Simulation summary

formula, space group, system, experimental value, method, remark, result
NbCrN, P4/nmm, "+1.6% biaxial strain in the (100) plane, other dimensions held", -, PBEsol, -, "density of states within about 0.2 eV of the Fermi level 0.387 states/eV per atom; energy relative to the unstrained cell 11.21 meV/atom; mean in-plane stress, positive in tension 10.24 GPa"
Sn13C, I-4m2, at 1 GPa, -, r2SCAN, -, change in volume -2.003 %
TiIrCuAl5, P3m1, +2% biaxial strain in the (0001) plane, -, PET-OMAD-S (machine-learned potential), -, volume 15.7 Å³/atom
Na2BePbP2, P3m1, -3% biaxial strain in the (0001) plane, -, r2SCAN, -, "energy relative to the unstrained cell 18.32 meV/atom; mean in-plane stress, positive in tension -4.738 GPa"
Au5 Cr1, #65, -, -, r2SCAN, -, density of states within about 0.2 eV of the Fermi level 0.306 states/eV per atom; spin polarisation near the Fermi level -4.63 %; largest spin moment on one atom 3.914 μB
S1 Se5 Sn2 V1, #156, -, -, rev-vdW-DF2, -, density 5.588 g/cm³; mean distance to the nearest neighbour 2.636 Å; lattice constant a 3.717 Å; lattice constant c 17.77 Å; mean distance from the V site to its 6 nearest neighbours 2.562 Å
O8 Ti5 Zr1, #65, -, -, HSE06, doubtful: it includes the strain energy of another functional's geometry, energy of formation -2.86 eV/atom
C6H18SSi2, #15, -, "volume = 10.43 Å³/atom (100 K, diffraction)", r2SCAN+D3(BJ), -, volume 9.8 Å³/atom